LuScFe4O8 (C2/m); DFT (PBEsol) (remark: not the ground state); computed E_gap 0.00 eV
Ge3Si3N8 (#5), -1.5% equibiaxial strain in (001); DFT (PBEsol); computed E_gap 3.04 eV
ZrSiC2 (#156), lattice fixed to that of TiSiC2; AM05; computed E_gap 0.69 eV
AlScO3 (#161); DFT (PBE); computed E_gap 4.78 eV
AlGaO3 (#148); GW (G0W0@PBEsol); computed E_gap 6.38 eV; vs lab value: AlGaO3 (alloy, R-3c): band gap 6.45 eV (film, XPS energy-loss onset)
AgIn (P4/mmm), +3% biaxial strain in the (110) plane; DFT (LDA); computed E_gap 0.00 eV
NbTaN2 (#10), P = 6 GPa; DFT (PBE); computed E_gap 0.00 eV
Mo2STe3 (P3m1), -1% biaxial strain in the (0001) plane; hybrid DFT (HSE06); computed E_gap 0.84 eV
klockmannite CuSe, +2.4% biaxial strain in (0001), no Poisson relaxation; DFT (PBEsol); computed E_gap 0.00 eV
H4MnO2Br2 (C2/m); hybrid DFT (HSE06) (remark: not the ground state); computed E_gap 4.50 eV
SnSi3C2Ge2 (Cmm2), at 5 GPa; GFN1-xTB (tight binding); computed E_gap 0.00 eV
PdPtSe2S2 (#2), uniaxial strain ε = -3% along [001]; r²SCAN+rVV10; computed E_gap 0.18 eV